DFT results

- CsRh2Sb2 (I4/mmm, #139): r2SCAN+rVV10 computed band gap 0.00 eV
- Sr9Ir5O24 (R-3c, #167): DFT-HSE06 computed band gap 1.74 eV
- monoclinic MgWO4: DFT-HSE06 computed band gap 4.86 eV; vs expt.: band gap 4.06 eV (wolframite, direct, optical absorption)
- BiSbO3 (P21/c): r2SCANh computed band gap 3.57 eV
- MgSnAs2 (Pna2_1, #33): DFT-HSE06 computed band gap 1.38 eV
- Mg3As2 (Ia-3, #206): DFT-HSE06 computed band gap 2.04 eV; vs expt.: band gap 2.6 eV (cubic)
- Ti4Sb2S11 (P-1, #2): DFT-HSE06 computed band gap 0.68 eV
- CuGa15As15At (Cm, #8): r2SCANh computed band gap 1.08 eV
- AcB3O6 (C2/c, #15): DFT-r2SCAN computed band gap 6.09 eV
- RbLiBa2Hg2Se2S2F2 (C2/m): DFT-HSE06 computed band gap 1.96 eV
- CaLaBiO2F4 (I4mm, #107): PBE0 computed band gap 4.87 eV
- Ca3Ga3Ge2SbO14 (P321): G0W0 with spin-orbit coupling computed band gap 5.90 eV
- Na2Ba2(O2)3 (C2/m, #12): DFT-HSE06 computed band gap 4.36 eV
- Cs7Zn12InSe16 (P1): DFT-HSE06 computed band gap 3.38 eV
- ZnSc2Se4 (Pnma, #62): DFT-HSE06 computed band gap 2.08 eV; vs expt.: ZnSc2Se4 (Fd-3m): band gap 1.35 eV (powder, diffuse reflectance)
- SrB2O3F2 (P2_1, #4): DFT-HSE06 computed band gap 9.13 eV
- Co2Sn3Te3 (P2_1/c, #14): DFT-HSE06 computed band gap 1.02 eV
- LiLuO2 (I4_1/amd, #141): DFT-HSE06 computed band gap 5.90 eV
- Tl6W2TeO18 (P2_1, #4): r2SCAN+rVV10 computed band gap 0.98 eV
- α-PbO2-type SnO2: DFT-HSE06 computed band gap 3.22 eV; vs expt.: SnO2 (Pbcn): band gap 3.74 eV (film, optical transmission)
- In3SbO6 (R-3): DFT-HSE06 computed band gap 3.47 eV
- LiGaSe2 (Pmc2_1, #26): DFT-HSE06 computed band gap 2.46 eV; vs expt.: LiGaSe2 (Pna21): band gap 3.34 eV (single crystal, 298 K)
- anticotunnite Li2O: DFT-r2SCAN computed band gap 6.58 eV; vs expt.: Li2O (Fm-3m): band gap 8.0 eV (single crystal)
- Y2MgRe3 (P6_3/mmc, #194): DFT-r2SCAN computed band gap 0.00 eV